First-principles data

LiGaSeS (space group No. 10), 1/1 superlattice by PBEsol => calculated density 4.420 g/cc, average nearest-neighbor distance 2.549 angstrom, lattice constant a 6.208 angstrom, lattice constant b 3.627 angstrom, cell length c 6.263 angstrom, lattice parameter β (conventional cell) 90.03 °
GaP by revPBE => directional harmonic mean hole mass ⟨1/m$_h$*⟩⁻¹ 0.189 m₀; vs measured: hole mass 0.6 m_e (weighted average)
Fe2GeSiTm (space group I4mm), superlattice with a 1 + 1 repeat by PBE (remark: doubtful) => N(E) within ~0.4 eV of E$_F$ 1.871 states/eV per atom
LuScPBi (space group P21/m), 2 + 2 superlattice by PBEsol => V/N 22.9 Å³ per atom
Hf$_3$Ti (space group No. 123) by MACE-MPA-0 (machine-learned potential) => V/N 21.0 Å³ per atom
Cd2TeSe (space group C2/m) by PBE => calculated density 6.782 g/cc, average nearest-neighbor distance 2.815 angstrom, lattice constant a 13.96 angstrom, lattice constant b 4.162 angstrom, cell length c 7.395 angstrom, lattice parameter β (conventional cell) 100.6 °
InSbSeTe2, sheet, two layers, parallel, Te over In by PBE+D3(BJ) => calculated E$_g$ 0.00 eV
TaWC$_2$ (space group No. 156) by SCAN => N(E) within ~0.4 eV of E$_F$ 0.558 states/eV per atom
CuPt-ordered Ga$_2$PAs by GFN1-xTB (tight binding) => V/N 23.2 Å³ per atom
WSe$_2$, free-standing 2D crystal, parallel bilayer, Se-on-W stacking by HSE06@PBE (remark: doubtful: the step to a band edge, which was taken from another method's bands, may not hold here) => electron affinity 3.35 eV
Ta$_2$W$_2$GeSi$_7$ (space group No. 44), 1/1 superlattice by SevenNet-l3i5 (machine-learned potential) => bulk modulus B$_0$ 200 GPa
HfNbCN (space group No. 156) by PET-OMAD-S (machine-learned potential) => V/N 11.2 Å³ per atom
FeNi$_2$ (space group No. 187) by PET-OMat-S (machine-learned potential) => V/N 11.1 Å³ per atom
ScGaO$_3$ (space group No. 194) by HSE06 => calculated E$_g$ 4.91 eV
Ti$_2$WMoSi$_4$ (space group No. 25) by PBE => N(E) within ~0.4 eV of E$_F$ 0.456 states/eV per atom
B1 MgSe by PBE => V/N 21.4 Å³ per atom
In$_2$PSb (space group No. 115) by PBEsol (remark: doubtful: it includes the strain energy of another functional's geometry) => E$_{form}$ -0.09 eV atom⁻¹
Sn$_2$GeSi (space group No. 115) by SCAN (remark: doubtful: the gap is so narrow that the bands may be crossed or inverted) => calculated E$_g$ 0.13 eV
Zn$_2$PBr, free-standing 2D crystal by HSE06 (remark: doubtful) => ionization potential 4.75 eV
Li$_2$TaNbO$_6$ (space group No. 146), 1/1 superlattice by GW (G0W0@PBE) => calculated E$_g$ 5.13 eV
GeO2 (space group I41/amd) by GW (G0W0@PBEsol) => calculated E$_g$ 4.59 eV; vs measured: GeO2 (rutile, P42/mnm): band gap 4.68 eV (10 K, optical absorption)
Ga$_3$PAsSb (space group No. 44) by PET-MAD-S 1.6+D3(BJ) (machine-learned potential) => V/N 23.4 Å³ per atom
ZrSSe, free-standing 2D crystal, double layer, interlayer rotation 180°, S at the Zr top site by LDA (remark: doubtful) => ionization potential 6.00 eV
LaGdGe2Sn2 (space group I-4m2), 1 + 1 superlattice by MACE-MPA-0 (machine-learned potential) => V/N 26.5 Å³ per atom